DFT results

Compound & Space group & Method & Remark & Compression modulus [GPa] & measured \\
\hline
antifluorite sodium monosulfide & - & DFT (PBE) & - & 28 & bulk modulus = 49.4 GPa (antifluorite) \\
PdCu3As2 & P-4m2 & MACE-MPA-0 (machine-learned potential) & - & 109 & - \\
CoFeNi$_{2}$ & Pmmm & MACE-MPA-0 (machine-learned potential) & not the ground state & 202 & - \\
La$_{2}$TiBiO$_{6}$ & R3 & MACE-MPA-0+D3(BJ) (machine-learned potential) & - & 88 & - \\
PdCoSi$_{2}$ & P4mm & SevenNet-0 (machine-learned potential) & doubtful: it relaxed to a cell whose proportions differ from the given one's by over 8% & 161 & - \\
CdHgZnTe$_{3}$ & Imm2 & SevenNet-l3i5 (machine-learned potential) & - & 37 & - \\
MgSn3O4 & Amm2 & PET-OMat-S (machine-learned potential) & - & 61 & - \\
wurtzite CdSe & P63mc & revPBE+D3(BJ) & - & 52 & bulk modulus = 53 GPa (wurtzite) \\
Sn$_{5}$Si & P$\bar{3}$m1 & PET-MAD-S 1.6 (machine-learned potential) & - & 44 & - \\
Co$_{3}$Ag & Imm2 & MACE-MPA-0 (machine-learned potential) & - & 155 & - \\
Mg2ReB6 & P6/mmm & PET-OMat-S (machine-learned potential) & - & 184 & - \\
MnNi2 & I4/mmm & MEAM (force field) & not the ground state & 167 & - \\
TaAs (tantalum monoarsenide) & I4$_{1}$md & PET-MAD-S 1.6+D3(BJ) (machine-learned potential) & - & 159 & - \\
LiPb & P4/mmm & DFT (PBEsol) & - & 36 & - \\
SnPb$_{2}$CGe$_{2}$ & I$\bar{4}$m2 & PET-OMAD-S (machine-learned potential) & - & 52 & - \\
rutile vanadium(IV) oxide & - & DFT (PBEsol) & - & 249 & VO2 (monoclinic M1, P21/c): bulk modulus = 194 GPa (single crystal, 300 K, single-crystal XRD equation of state) \\